Computed values

* NiTl2F6 (nickel thallium fluoride) (P-3m1): DFT-PBEsol cell volume per atom 14.4 Å³ per atom
* wurtzite AlN (P6_3mc), +1.5% shear strain between [1-100] and [11-20]: PBEsol+D3(BJ) reciprocal of the direction-averaged inverse hole effective mass 0.684 m_e, strain-induced change in total energy 0.864 meV/atom, shear stress τ 1.790 GPa
* ordered Sr0.5Ca0.5As2O4 (Cm): DFT (LDA) (remark: doubtful: it includes the strain energy of another functional's geometry) formation energy -2.03 eV atom⁻¹
* Ag2CdSnTe4 (silver cadmium tin telluride) (I-42m): DFT-PBEsol (remark: without LO-TO splitting) highest phonon wavenumber at q = 0 (without LO–TO splitting) 180 cm-1
* ordered Ga0.625Al0.375P (Amm2): PET-OMAD-S (machine-learned potential) cell volume per atom 20.2 Å³ per atom
* TlUF6 (thallium uranium fluoride) (R-3): DFT-HSE06 theoretical band gap E_g 4.37 eV
* AlTe (aluminum telluride) (C2/m): r2SCAN+D3(BJ) mean distance between the aluminum site and the 4 closest atoms 2.641 Å
* Ti3VMoN5 (titanium vanadium molybdenum nitride) (R3m): DFT-HSE06 formation energy -1.33 eV atom⁻¹
* α-Cl2Mg: DFT-HSE06 theoretical band gap E_g 6.91 eV [experimental value: band gap 9.2 eV]
* Cl4Si (I-43m), at 1 GPa: MACE-MPA-0+D3(BJ) (machine-learned potential) cell volume per atom 30.9 Å³ per atom
* TiVO4 (titanium vanadium oxide) (I4_1md), -1% uniaxial strain along [100]: AM05 DOS within ~0.4 eV of E_F 0.335 states/eV per atom, spin polarization ratio near the Fermi energy 89.97 %, largest atomic spin magnetic moment 0.958 μ_B
* AuCu (Pm-3m): EAM (force field) cell volume per atom 14.5 Å³ per atom [experimental value: AuCu (P4/mmm): volume 14.39 Å³/atom (diffraction)]
* MoO2 (molybdenum oxide) (Pa-3): r2SCAN-L theoretical band gap E_g 0.00 eV
* HHfITe (R3m), +4.5% shear strain between [1-100] and [0001]: DD-PBE0 theoretical band gap E_g 1.96 eV
* 2H-Te2W (P6_3/mmc), +1.5% uniaxial strain along [11-20]: MN12-SX theoretical band gap E_g 1.28 eV [experimental value: Te2W (1T', 6-layer polytype): band gap 0.06 eV (quantum spin Hall monolayer on bilayer graphene/6H-SiC, scanning tunneling spectroscopy)]
* Cd-Cu compound Cd4Cu3 (I4/mmm): DFT-r2SCAN lowest zone-center optical phonon frequency (negative if imaginary) 42.26 cm-1